Computed values

GGA-PBEsol predicts that a neutral missing lanthanum atom in La2Au4Ga3Sb (P-4m2) (30-atom cell, from the pure elements) has an E_f of 4.07 eV.
GGA-PBEsol gives ZnCd4S2Te3 (Cm) a formation energy of -0.45 eV atom⁻¹.
r²SCAN predicts that germanium at the indium position in Mg2La3In (C2/m) (1 in 4) has a D(E) averaged from about 0.4 eV below to about 0.4 eV above E_F of 0.862 states/eV per atom.
r2SCAN+SOC gives Sc2HfZr3Zn6 (I4mm) a D(E) averaged from about 0.4 eV below to about 0.4 eV above E_F of 0.651 states/eV per atom.
HSE predicts that MoVC2 (P-3m1) has a computed band gap of 0.00 eV.
r2SCAN+rVV10 gives a neutral missing silicon atom (site 1 of 3) in Hf3Co2Ni4Si6 (C2/m) (45-atom cell, from the pure elements) (remark: doubtful: it includes the strain energy of another functional's geometry) an E_f of 3.24 eV.
r²SCAN predicts that Cu substituting for Ti (12-fold site) in Ti5Te4 (I4/m) (1 in 15) has a lattice constant a of 10.11 angstrom, a lattice parameter c of 3.826 angstrom, a mean distance between the dopant and its 12 nearest neighbours of 2.874 angstrom and a relative change in volume per atom of 0.172 %.
SevenNet-0 (machine-learned potential) predicts that the (11-20) facet of CoCuIn3 (P3m1) (8.8 Å film) has an E_surf of 0.66 J/m2.
HSE predicts that a neutral missing strontium atom in Li2SrAsH (Cmcm) (40-atom cell) (remark: doubtful) has a total spin moment m_s of the cell of 0.000 μ_B.
HSE12 predicts that the (11-20) facet of SrGaSiH (P3m1) (4.2 Å film) has a computed band gap of 1.27 eV.
MACE-MPA-0 (machine-learned potential) gives the (110) facet of laurite (RuS2) (5.9 Å film) an E_surf of 1.65 J/m2.
HSE gives the (0001) facet of Fe3As (P63/mmc) (10.5 Å film) a work function φ of 4.39 eV.
GGA-PBEsol gives the (11-20) facet of CuH (P63mc) (5.7 Å film) an E_surf of 0.54 J/m2.
GGA-PBEsol predicts that Mg6RhBi2 (P-62m) has a formation energy of -0.29 eV atom⁻¹.
r2SCAN+rVV10 gives MoCoSi (Pnma) a computed band gap of 0.00 eV.
GGA-PBEsol predicts that TaPt2 (I4/mmm) has a V/N of 15.9 Å^3/atom. Experimentally, TaPt2 (Cmcm) has a volume of 15.90 Å³/atom (diffraction).